Calculated properties

Compound	Space group	Case	Theory	Result	lab value
CuSbTeSe	Pnma	(001) surface	r2SCAN+rVV10	ionization energy 4.97 eV	-
Ca2 Ge3 O9 Pb1	P-1	spin polarisation off	r2SCAN meta-GGA	energy of formation -2.23 eV/atom	-
Al5 Ga3 O12	Cm	temperature: 300	Boltzmann equation in r2SCAN	mean lattice thermal conductivity in r2SCAN at 300 K 22.6 W/(m K); lattice thermal conductivity in its worst direction at 300 K by the Boltzmann equation in r2SCAN 15.29 W/(m K); ratio of the best direction's lattice thermal conductivity to the worst's at 300 K by the Boltzmann equation in r2SCAN 2.20; mean width of the phonons, as a share of their frequency, at 300 K by the Boltzmann equation in r2SCAN 0.87 %; share of the lattice thermal conductivity that is tunnelling between modes at 300 K by the Boltzmann equation in r2SCAN 2.03 %	-
ζ-V2O5	C2/m	-	r2SCAN+U	shear modulus 38 GPa; Young's modulus 95 GPa	-
V3CoBe3B2	P-62m	-	r2SCAN meta-GGA	bulk modulus 224 GPa	-
(10-10)-oriented S1 Sc1 surface	P-6m2	-	r2SCAN meta-GGA	surface energy 0.88 J/m2	-
Al1 As1 Si8	Pmn21	-	HSE06 hybrid DFT	complexity factor of the electrons in HSE06 5.9; electron mass in HSE06, in the lightest direction 0.29 mₑ; electron mass in HSE06, in the heaviest direction 0.37 mₑ; least vertical distance from the electrons' band to the next, near its edge, in HSE06 0.00 eV; assured complexity factor of the electrons in HSE06 2.7; assured density-of-states mass of the electrons in HSE06 0.59 mₑ	-
YTaB4	Pbam	(211) surface	r2SCAN meta-GGA	work function 3.90 eV	-
CsRu(CN)3	P4bm	-	DD-r2SCANH with spin-orbit coupling	computed band gap 4.65 eV	-
K2 Pr1 S4 Sb1	P21	-	r2SCAN+rVV10	volume 27.5 Å³/atom	-
YIn2N3	Cmc21	-	r2SCAN meta-GGA	density 6.10 g/cm³; energy above competing phases 83 meV/atom; cohesive energy 4.52 eV/atom	-
(110)-oriented Al1 Sb1 surface	-	-	r2SCAN meta-GGA	ionization energy 5.08 eV	ionisation energy = 5.22 eV ((110) face)
Ge1 Mn1 O4	Cmmm	-	HSE06 hybrid DFT	computed least direct gap 2.62 eV	-
(11-3)-oriented Ga1 Li5 Ni4 O12 Ti2 surface	C2	-	r2SCAN meta-GGA	surface energy 1.41 J/m2	-
Cl1 I5 Zn2	C2	-	r2SCANh	volume 40.4 Å³/atom	-
MgSc(CN2)N	P21/m	-	r2SCAN meta-GGA	net moment 0.00 μB/atom	-